First-principles data

- Se7TeW4 (P3m1), -3.6% (0001) biaxial strain: GFN1-xTB (tight binding) (remark: without LO-TO splitting) highest phonon wavenumber at q = 0 (without LO–TO splitting) 323 1/cm
- B1 BrNa, under biaxial strain of +1.5% in the (111) plane, other dimensions fixed: PBE (remark: without LO-TO splitting) highest phonon wavenumber at q = 0 (without LO–TO splitting) 118 1/cm; vs expt.: BrNa (Fm-3m): highest zone-centre phonon 135 cm⁻¹ (film, far-infrared transmission)
- ZrO2 (P42/nmc), +2.4% biaxial strain in the (001) plane: optB88-vdW (remark: without LO-TO splitting) highest phonon wavenumber at q = 0 (without LO–TO splitting) 613 1/cm; vs expt.: unstrained ZrO2 (tetragonal, P42/nmc): highest zone-centre phonon 648 cm⁻¹ (powder, Raman spectroscopy)
- L12 Au3Cu, +1% (001) biaxial strain: PET-OMat-S (machine-learned potential) (remark: without LO-TO splitting) highest phonon wavenumber at q = 0 (without LO–TO splitting) 153 1/cm
- Cr3Mn3Bi2 (P-6m2): MACE-MPA-0 (machine-learned potential) (remark: without LO-TO splitting) highest phonon wavenumber at q = 0 (without LO–TO splitting) 195 1/cm
- MgCdZn3S5 (R3m): MACE-MPA-0+D3(BJ) (machine-learned potential) (remark: without LO-TO splitting) highest phonon wavenumber at q = 0 (without LO–TO splitting) 379 1/cm
- h-MgO (P6_3/mmc), -2.4% (11-20) biaxial strain: rigid-ion Morse (force field) (remark: without LO-TO splitting) highest phonon wavenumber at q = 0 (without LO–TO splitting) 652 1/cm; vs expt.: unstrained MgO (rocksalt, Fm-3m): highest zone-centre phonon 396 cm⁻¹ (single crystal, 300 K, infrared spectroscopic ellipsometry)
- Cd3SSe2 (I-4m2): r2SCAN (remark: without LO-TO splitting) highest phonon wavenumber at q = 0 (without LO–TO splitting) 258 1/cm
- CdO (Fm-3m): r2SCAN (remark: without LO-TO splitting) highest phonon wavenumber at q = 0 (without LO–TO splitting) 270 1/cm; vs expt.: highest zone-centre phonon 262 cm⁻¹ (rocksalt, infrared measurements)
- Li2PbSn (P4/mmm): MACE-MPA-0 (machine-learned potential) (remark: without LO-TO splitting) highest phonon wavenumber at q = 0 (without LO–TO splitting) 271 1/cm
- cubic CrN: PBE (remark: not the ground state; without LO-TO splitting) highest phonon wavenumber at q = 0 (without LO–TO splitting) 220 1/cm; vs expt.: CrN (Fm-3m): highest zone-centre phonon 403 cm⁻¹ (film, 300 K, far-infrared ellipsometry)
- NiAs-type MnSe (P63/mmc): r2SCAN (remark: doubtful: the differences between the cells may be largely numerical noise or rounding; without LO-TO splitting) highest phonon wavenumber at q = 0 (without LO–TO splitting) 228 1/cm
- Ge6Si3Sn5 (R3m): PET-OMat-S+D3(BJ) (machine-learned potential) (remark: without LO-TO splitting) highest phonon wavenumber at q = 0 (without LO–TO splitting) 369 1/cm
- fluorite-type CoSi2 (Fm-3m): LDA (remark: without LO-TO splitting) highest phonon wavenumber at q = 0 (without LO–TO splitting) 354 1/cm
- AuCo2CuSn2 (P-3m1): PET-OMat-S (machine-learned potential) (remark: without LO-TO splitting) highest phonon wavenumber at q = 0 (without LO–TO splitting) 212 1/cm
- MgTi (Pm-3m): EAM (force field) (remark: without LO-TO splitting) highest phonon wavenumber at q = 0 (without LO–TO splitting) 319 1/cm